Simulation summary

rhombohedral Al1 B4 N5 [R3m] by r2SCAN-L => volume 6.8 Å^3/atom
trigonal Al2 Cu2 Pt1 [P3m1] by PET-MAD-S 1.6 (machine-learned potential) => lowest optical-branch frequency at the BZ center (negative for an imaginary mode) 102.4 cm^-1
tetragonal Co1 Eu1 Mn1 P2 [I-4m2] by DFT (PBEsol) => ρ_calc 7.514 g/cm³, ⟨dNN⟩ 2.361 Å, unit-cell edge length a 3.791 Å, unit cell dimension c 10.08 Å, ⟨d⟩ from the Eu site to its 22 NNs 3.268 Å
HfNi4Al3 [P4/mmm] by DFT (PBEsol) => room-temperature resistivity 21.8 μΩ-cm
tetragonal Ge1 In1 Ir2 [P4/mmm] by DFT (PBEsol) (remark: without LO-TO splitting) => top zone-centre optical mode 241 cm^-1
hexagonal Mg2 S3 Zn1 [P63/mcm] by DFT (PBEsol) => calculated Eg 2.17 eV
TiS2 [I41/amd] by r2SCAN+D3(BJ)-ATM => volume 19.6 Å^3/atom; vs experiment: TiS2 (C2/m): volume = 39.12 Å³/atom (diffraction)
B1 gallium mononitride by DFT-LDA => calculated lowest direct bandgap 2.997 eV; vs experiment: GaN (P63mc): band gap = 3.44 eV (direct)
CdPtSn2O6 [Cmmm], +1.5% uniaxial strain along [001], other dimensions held by DFT (PBEsol) (remark: without LO-TO splitting) => top zone-centre optical mode 692 cm^-1
trigonal Br6 Li1 Rb2 Rh1 [P-3m1] by SevenNet-0+D3(BJ) (machine-learned potential) => elastic modulus C44 0.93 GPa, Voigt-Reuss-Hill Poisson ratio ν_VRH 0.377, longitudinal sound speed in the polycrystalline material 2.038 km s⁻¹, transverse acoustic velocity vT in polycrystalline form 0.905 km s⁻¹, θD from the mean sound velocity 99.43 K
orthorhombic Cd1 Fr2 Te2 [Ibam] by HSE06 hybrid DFT => calculated Eg 2.37 eV
tetragonal Ag1 Hf2 Pd3 [P4mm], +0.5% [001] uniaxial strain by DFT (PBEsol) => lowest optical-branch frequency at the BZ center (negative for an imaginary mode) 79.23 cm^-1
MgGa2Se3Te [P1] by rMS-RPBEl => volume 28.5 Å^3/atom
orthorhombic Al2 Ir1 Ru2 Ti1 [Cmmm] by optPBE-vdW => DOS within ~0.2 eV of EF 0.399 states/eV per atom, VRH shear modulus G 110.0 GPa, Young's modulus E in the Hill approximation 281.3 GPa, Voigt-Reuss-Hill Poisson ratio ν_VRH 0.279, longitudinal sound speed in the polycrystalline material 6.067 km s⁻¹, transverse acoustic velocity vT in polycrystalline form 3.357 km s⁻¹
rhombohedral Al3 La2 Zn1 [R-3m], in the unit cell of Sc2ZnAl3 by DFT-LDA => DOS within ~0.2 eV of EF 0.386 states/eV per atom
tetragonal Mo1 Ta2 W3 [P4/mmm] by r2SCAN meta-GGA => volume 16.4 Å^3/atom
tetragonal Ga2 Ta1 Ti4 V1 [I4/mmm], in the unit cell of TaVMn4Ga2 by PBEsol+DMFT => largest persistent d-electron local moment in the paramagnet 0.877 μ_B, maximum instantaneous local moment of a d shell 1.996 μ_B, QP mass enhancement 1.403
rhombohedral Pt1 Te1 [R3m] by HISS => DOS within ~0.2 eV of EF 0.328 states/eV per atom
rhombohedral Al3 As5 In2 [R-3m] by DFT-LDA => DOS within ~0.2 eV of EF 0.490 states/eV per atom
rhombohedral Al1 Cd1 S1 Sb1 [R3m] by r2SCAN meta-GGA => volume 27.3 Å^3/atom
monoclinic Ge2 Hf1 O8 Pb1 [P2/m] by HSE06 hybrid DFT => calculated lowest direct bandgap 2.140 eV
rhombohedral Co4 Mn3 Zn1 [R-3m] by r2SCAN meta-GGA => volume 11.7 Å^3/atom
monoclinic Al1 Cl2 I1 [C2/m] by HSE06+D3 (remark: doubtful: it relaxed to a cell whose proportions differ from the given one's by over 8%) => lowest optical-branch frequency at the BZ center (negative for an imaginary mode) 25.52 cm^-1
AgCuCdSiTe4 [I-4], +1% biaxial strain in the (110) plane by r2SCAN+SOC => calculated Eg 0.39 eV
tetragonal Cu1 Mo3 Ru2 [P4/mmm] by PET-MAD-S 1.6 (machine-learned potential) (remark: without LO-TO splitting) => top zone-centre optical mode 240 cm^-1
rhombohedral Hf1 Rh2 Sb2 Zr1 [R3m] by PET-MAD-S 1.6+D3(BJ) (machine-learned potential) => volume 20.3 Å^3/atom
tetragonal Be1 Cd4 S5 [I-4m2] by r2SCAN+rVV10 => me* 0.19 m_e
tetragonal Cs1 Na1 S1 [P4/nmm] by AM05 => volume 30.3 Å^3/atom; vs experiment: volume = 30.43 Å³/atom (diffraction)
hexagonal Cs1 Se4 Tl1 Y2 [P-6m2], -0.5% [0001] uniaxial strain by r2SCAN meta-GGA => calculated Eg 1.93 eV
tetragonal Cu1 O2 P1 [I-42d] by DFT-LDA => E_f -0.59 eV per atom
monoclinic Ca6 S5 Se1 [C2/m], -3% uniaxial deformation along [100], cell otherwise fixed by vdW-DF3-opt2 => calculated lowest direct bandgap 2.725 eV
tetragonal Al2 B1 Lu1 Os2 [P4/mmm] by HSE06 hybrid DFT (remark: without LO-TO splitting) => top zone-centre optical mode 652 cm^-1